DFT results

Within r²SCAN, NaZnZr₂F₁₁ (C2/m, #12) is found to have a non-SOC r2SCAN band gap of 6.41 eV. In₂(SO₄)₃·5H₂O (P1̄, #2) was studied in r²SCAN, where its non-SOC r2SCAN band gap equals 5.10 eV. Within r²SCAN, GaAlTe₃ (Cc, #9) is found to have a non-SOC r2SCAN band gap of 1.01 eV. Within r²SCAN, CsAgTeF₆ (P1, #1) is found to have a non-SOC r2SCAN band gap of 3.77 eV. InTaF₆ (P1, #1) was studied in r²SCAN, where its non-SOC r2SCAN band gap equals 4.08 eV. Within r²SCAN, Ac₂H₂TeSe (P3̄m1, #164) is found to have a non-SOC r2SCAN band gap of 2.61 eV. Within r²SCAN, ZnTa₂O₆ (Pbcn, #60) is found to have a non-SOC r2SCAN band gap of 3.53 eV. When it is measured, the band gap is 4.36 eV. Within r²SCAN, C₅H₉N₅S (P2₁/c, #14) is found to have a non-SOC r2SCAN band gap of 3.66 eV. C₆H₁₁I₃N₂ (P1̄, #2) was studied in r²SCAN, where its non-SOC r2SCAN band gap equals 1.75 eV. CaB₆O₁₀ (P2₁/c, #14) was studied in r²SCAN, where its non-SOC r2SCAN band gap equals 6.48 eV. Within r²SCAN, C₁₇H₁₉ClN₂O (P1̄, #2) is found to have a non-SOC r2SCAN band gap of 1.86 eV. Rb₂CuAuO₄ (Amm2, #38) was studied in r²SCAN, where its non-SOC r2SCAN band gap equals 0.97 eV. K8As2Se (Immm) was studied in r²SCAN, where its non-SOC r2SCAN band gap equals 0.90 eV. Within r²SCAN, C₁₆H₁₈N₂ (P1̄, #2) is found to have a non-SOC r2SCAN band gap of 2.04 eV. Within r²SCAN, C₁₃H₁₆O₃ (P2₁, #4) is found to have a non-SOC r2SCAN band gap of 4.70 eV. Zn₃SnS₂F₆ (P3̄m1, #164) was studied in r²SCAN, where its non-SOC r2SCAN band gap equals 3.72 eV. Within r²SCAN, BaLuCuTe₂Se (Cmcm, #63) is found to have a non-SOC r2SCAN band gap of 0.82 eV. Fr₂Bi₂O₅ (P1, #1) was studied in r²SCAN, where its non-SOC r2SCAN band gap equals 2.27 eV. SrTiF₆ (R3̄m, #166) was studied in r²SCAN, where its non-SOC r2SCAN band gap equals 4.91 eV. K2HfBr2Cl4 (C2/m) was studied in r²SCAN, where its non-SOC r2SCAN band gap equals 4.22 eV. Within r²SCAN, C₁₅H₁₃ClN₂S (P1̄, #2) is found to have a non-SOC r2SCAN band gap of 2.95 eV. Within r²SCAN, Rb₂LiRh₃F₁₂ (R3̄m, #166) is found to have a non-SOC r2SCAN band gap of 1.72 eV. ordered Ba₀.₅Ca₁.₅Ge (Pmc2₁, #26) was studied in r²SCAN, where its non-SOC r2SCAN band gap equals 0.52 eV. KNaSn2F6 (R3) was studied in r²SCAN, where its non-SOC r2SCAN band gap equals 4.40 eV. Within r²SCAN, Fr₃O₄At (Imm2, #44) is found to have a non-SOC r2SCAN band gap of 2.28 eV. Within r²SCAN, Ge2SeS (Pmc21) is found to have a non-SOC r2SCAN band gap of 1.26 eV. Experimentally, Ge2SeS (alloy, Pnma) has a band gap of 1.28 eV (optical absorption). Within r²SCAN, K₂CaMgH₆ (Fm3̄m, #225) is found to have a non-SOC r2SCAN band gap of 3.74 eV. Within r²SCAN, LiYF4 (I41/a) is found to have a non-SOC r2SCAN band gap of 8.92 eV. As measured, LiYF4 (I41/a) has a band gap of 10.0 eV (scheelite). Within r²SCAN, Li₂Pb₃HfS₆ (C2/m, #12) is found to have a non-SOC r2SCAN band gap of 1.62 eV. C₁₁H₁₂ClNO₃ (P1̄, #2) was studied in r²SCAN, where its non-SOC r2SCAN band gap equals 2.63 eV. CsAlPH (P6₃mc, #186) was studied in r²SCAN, where its non-SOC r2SCAN band gap equals 2.06 eV. Within r²SCAN, Na₅TaS₄Br₂ (Amm2, #38) is found to have a non-SOC r2SCAN band gap of 2.99 eV.